In experiments on BeTe (F-43m), the highest zone-centre phonon is 461 cm⁻¹ (film, Raman scattering). When BeTe (space group F-43m) (-2.25% uniaxial strain along [110], other dimensions held) is calculated with PET-OMat-S (machine-learned potential) (remark: without LO-TO splitting), the highest Γ-point phonon frequency is 478 cm-1. We ran GGA-PBEsol on antiperovskite Sr3PbO (space group Pm-3m) (+2% biaxial strain in the (110) plane) (remark: without LO-TO splitting) and found that its highest Γ-point phonon frequency is 234 cm-1. When TlAu₂Sb (space group #6) is calculated with SevenNet-0 (machine-learned potential) (remark: without LO-TO splitting), the highest Γ-point phonon frequency is 98 cm-1. As measured, Al0.75Ga0.25N (alloy, wurtzite, P63mc) has a band gap of 5.25 eV (film, 300 K, deep-UV photoluminescence). When GaAl₃N₄ (space group #166) (+0.75% [11̄00] uniaxial strain) is calculated with GGA-PBEsol, the calculated band gap Eg is 3.00 eV. When SnSi₂Ge₃ (space group #8) (+2% (001) biaxial strain, out-of-plane dimension fixed) is calculated with r²SCAN, the ⟨dNN⟩ is 2.460 Å, the distance from tin to the closest atom in its first coordination shell is 2.621 Å and the longest Sn–X distance (X = first-shell neighbor) is 2.688 Å. In experiments on unstrained CdTe (zinc blende, F-43m), the band gap is 1.5 eV. When zinc-blende CdTe (space group #216) (applied [001]–[110] shear of +1.12%) is calculated with r2SCANh, the calculated minimum direct band gap is 1.611 eV. When LaRhBN (space group P4/nmm) is calculated with HSE, the calculated band gap Eg is 0.00 eV. We ran HSE on BeCd₃Se₄ (space group #121) (remark: without LO-TO splitting) and found that its highest Γ-point phonon frequency is 453 cm-1. When CuAuSn₈ (space group #21) is calculated with r²SCAN, the V/N is 24.7 Å3/atom. We ran LDA on SiGe (space group #186) (-0.5% isotropic strain within the (101̄0) plane) and found that its E(ε) − E(0) is 0.645 meV per atom and its avg. in-plane stress (+ = tension) is -1.017 GPa. When Pb₃Ge₁₁ (space group #160) is calculated with PET-OMAD-S (machine-learned potential) (remark: metallic, and in good metals electrons carry most of the heat; the lattice part leaves out scattering by electrons, so may be too high), the minimum optical phonon frequency ω_min at the Γ point (imaginary modes negative) is 19.11 cm-1, the directionally averaged lattice thermal conductivity κL at 300 K is 3.460 W/m-K, the phonon thermal conductivity perpendicular to the c-axis at 300 K is 4.270 W/m-K, the lattice contribution to the c-axis thermal conductivity at 300 K is 1.840 W/m-K and the average lattice thermal conductivity of the isotopically pure crystal at 300 K is 3.607 W/m-K. We ran HSE on Mg2Zn3 (space group R-3m) and found that its formation energy per atom is 0.03 eV/atom.